Simulation summary

Ir2FeHf3 (P4/mmm, No. 123), +1.2% (001) biaxial strain; SOGGA; cell volume per atom 16.4 Å³ per atom
BaGe6 (Cmcm, No. 63); DFT (LDA); near-Fermi-level density of states (DOS, window half-width ≈ 0.4 eV) 0.264 states/eV per atom
PuAs (Fm-3m); MS1; total magnetic moment per atom 2.50 μB per atom; vs observed: saturation moment per atom 0.175 μB
Al2BiLuO6 (P4/mmm, No. 123); DFT-HSE06; calculated minimum direct energy gap 4.564 eV
In3BP2Sb2 (Cm); DFT-r2SCAN; crystal density 5.322 g cm⁻³; avg. NN distance rNN 2.407 Å; lattice parameter a 13.99 Å; lattice parameter b 4.081 Å; c-axis length 7.323 Å; angle between the a and c axes of the conventional cell 99.49 deg
C34H30N4S2 (P-1), at 4 GPa; revM06 (remark: doubtful); calculated minimum direct energy gap 2.092 eV
Ba4PtSeI2 (P2/m); DFT-PBEsol; near-Fermi-level density of states (DOS, window half-width ≈ 0.2 eV) 0.802 states/eV per atom
Cd3BeSe2Te2 (Pmm2, No. 25); DFT-HSE06; calculated minimum direct energy gap 1.528 eV; median optical transition energy E_med 5.549 eV
SmS2 (P4/nmm); HSE06+D3(BJ); calculated band-gap energy 0.00 eV
Al3Cu10Ni (P3m1, No. 156), 16 GPa; DFT (LDA); calculated band-gap energy 0.00 eV
chloranil (C6Cl4O2), -1.5% (001) biaxial strain; HSE06+D3; lattice parameter a 8.566 Å; lattice parameter b 5.751 Å; c-axis length 8.829 Å; crystal density 1.946 g cm⁻³; avg. NN distance rNN 1.413 Å; shortest O nearest-neighbour distance 1.212 Å; vs observed: C6Cl4O2 (P21/c): a = 8.575, b = 5.69, c = 8.7 Å (single crystal, 100 K, single-crystal X-ray diffraction, on the paper's own axes)
TlInF6 (R-3, No. 148), fixed BiTlF6 cell; DFT-r2SCAN; B0 10 GPa